Computed values

formula	space group	system	theory	V/N [Å3/atom]	observed
K2SnF6	Fm-3m	-	r2SCAN	16.6	-
Pt2TiO6	P42/mnm	NSP calculation	r2SCAN+U	10.8	-
K3Sb4As3	P-3	-	PBE	43.1	-
Cu2ZnGeTe4	I-42m	-	HSEsol	26.5	-
Rb2K2Nb4V2O17	P-3m1	-	r2SCAN+rVV10	14.5	-
B2 RbBr	-	-	r2SCAN0	34.9	RbBr (Fm-3m): volume 40.65 Å³/atom (diffraction)
TlS	P63/mmc	-	r2SCAN+rVV10	27.7	TlS (I4/mcm): volume 25.76 Å³/atom (diffraction)
LaRh2Ge2	I4/mmm	-	PBE	19.0	-
MgThF6	Fm-3m	-	PBE0	18.8	-
TlAsO2	Cc	-	r2SCAN+rVV10	18.6	-
Mn3CuC	Pm-3m	-	PBE	11.6	-
Li2PtSi3	P63/mmc	-	r2SCAN	14.4	-
C15 ScIr2	Fd-3m	-	PBE	16.9	volume 16.53 Å³/atom (diffraction)
LiLa4CuO8	Cmmm	-	PBE	14.6	volume 12.96 Å³/atom (diffraction)
InAlTe2	I4/mcm	-	HSEsol	29.4	-
CeAg4Bi	F-43m	-	r2SCAN	22.2	-
Li5Cu3Re8O32	P2	-	r2SCAN	24.6	-
monoclinic RbTaO3	C2/m	-	PBE	17.2	volume 16.53 Å³/atom (diffraction)
Ra3Ba5Pb4	P-3m1	-	r2SCAN+rVV10	43.2	-
(H3O)SiH3F2	R3	-	r2SCAN+D3	9.3	-
ZrSnTe	P4/nmm	-	r2SCAN+rVV10	24.3	-
LiCr5Se8	C2/m	-	r2SCAN	20.4	-
SmNi3Sn2	P6/mmm	-	PBE	18.1	-
TeOBr2Cl2	P1	-	optB86b-vdW	28.3	-
TiF2	Fm-3m	-	r2SCAN	11.3	volume 11.42 Å³/atom (diffraction)
SnB6	Pm-3m	NSP calculation	PBE	10.6	-
CeAuSb2	P4/nmm	-	r2SCAN	25.4	-
HfO2	P-62m	-	r2SCAN	9.8	HfO2 (P21/c): volume 11.53 Å³/atom (diffraction)
Cs2RbBiF6	Fm-3m	-	PBE	24.9	volume 22.96 Å³/atom (diffraction)
CaV4O9	P4/n	-	r2SCAN+U	12.3	volume 12.42 Å³/atom (diffraction)
AcPtAl	P4/nmm	-	r2SCAN	24.1	-
α-BaZr(PO4)2	-	-	r2SCAN	15.0	-